Calculated properties

| compound | space group | system | method | remark | magnetic moment [μB per atom] | expt. |
|---|---|---|---|---|---|---|
| Fe$_{5}$Mn$_{2}$Pd | Imm2, No. 44 | - | HSE06 | not the ground state; doubtful: the cells may be in different spin or electronic states, so their differences needn't come from the stated change | 1.89 | - |
| Co$_{2}$NiPt | P4/mmm, No. 123 | -0.8% biaxial strain in the (001) plane | PBEsol | - | 1.14 | - |
| Al$_{3}$Pu | R-3m, No. 166 | +3.6% uniaxial strain along [11-20] | LDA | not the ground state | 1.34 | - |
| BrNiO$_{3}$Sr$_{2}$ | P4/nmm, No. 129 | on the lattice of Sr2NiO3Cl | HSE06 | - | 0.14 | - |
| ZrRuCoMg | F-43m | on the lattice of ZrRuCoAl | vdW-DF2 | - | 0.00 | - |
| CoFe5 | Amm2 | on the lattice of CoNi5 | PBEsol | doubtful | 0.13 | - |
| AlFeRu$_{2}$ | Fm-3m, No. 225 | -0.8% biaxial strain in the (110) plane | LDA | not the ground state | 0.70 | - |
| AgCMnSc$_{2}$ | P4/mmm, No. 123 | - | LDA | not the ground state | 0.00 | - |
| isoferroplatinum (FePt$_{3}$) | - | +1.6% biaxial strain in the (001) plane, other dimensions held | SCAN+rVV10 | not the ground state | 1.15 | unstrained Fe0.25Pt0.75 (alloy, Fm-3m): saturation moment per atom 0.94 μB (4.2 K, magnetization) |
| AlCa$_{2}$CrF$_{10}$ | P-1, No. 2 | - | AM05 | - | 0.21 | - |
| V2TiWS8 | Pmm2 | - | HISS | - | 0.17 | - |
| FeI$_{3}$ | C2/m, No. 12 | - | LDA | - | 1.07 | - |
| LiMnSb | P4/nmm, No. 129 | - | HSE06 | not the ground state | 1.63 | - |
| Co$_{3}$Cu$_{2}$Pt$_{2}$ | C2/m, No. 12 | - | PBEsol | - | 0.83 | - |
| Co$_{7}$V | P-6m2, No. 187 | - | PBEsol | doubtful | 0.93 | - |
| Fe$_{2}$Mn$_{3}$Nb | P4/mmm, No. 123 | - | r2SCAN | - | 2.30 | - |
| Cl$_{12}$ReTe$_{2}$ | P-1, No. 2 | -1.2% uniaxial strain along [001] | rev-vdW-DF2 | - | 0.20 | - |
| AsPtTb | F-43m, No. 216 | - | mBEEF | - | 2.00 | - |
| FeRe$_{7}$ | Fm-3m, No. 225 | - | MS-PBEl | - | 0.17 | - |
| N$_{5}$Ti$_{2}$V$_{3}$ | P-6m2, No. 187 | - | LDA | - | 0.00 | - |
| CrO$_{4}$Zn$_{2}$ | C2/c, No. 15 | - | PBEsol | - | 0.29 | - |
| Co$_{3}$IrNi$_{2}$Ru$_{2}$ | Pmmm, No. 47 | - | PBEsol+SOC | - | 0.69 | - |
| CrFeNi$_{6}$ | P4/mmm, No. 123 | - | MVS | - | 1.20 | - |
| In$_{3}$MnSr | Pm-3m, No. 221 | - | r2SCAN | - | 0.00 | - |
| WRhCoCu | F-43m | - | LDA | - | 0.00 | - |
| HfMg$_{3}$Pt$_{6}$Ti$_{2}$ | Cmmm, No. 65 | - | r2SCAN | - | 0.13 | - |
| CoRuSc$_{10}$ | P-1, No. 2 | - | r2SCAN | - | 0.24 | - |
| SrPbZrVO6 | F-43m | - | LDA | - | 0.10 | - |
| CrCs$_{2}$F$_{5}$ | P4/mmm, No. 123 | on the lattice of Cs2MoF5 | r2SCAN | - | 0.00 | - |
| BCoMgPt$_{2}$ | P4/mmm, No. 123 | on the lattice of MgCoNi2B | vdW-DF | - | 0.00 | - |
| AgCo$_{6}$Cu | Pmm2, No. 25 | at 7.5 GPa | r2SCAN | - | 1.40 | - |
| Cs2NaTiCl6 | Fm-3m | - | PBEsol | - | 0.10 | - |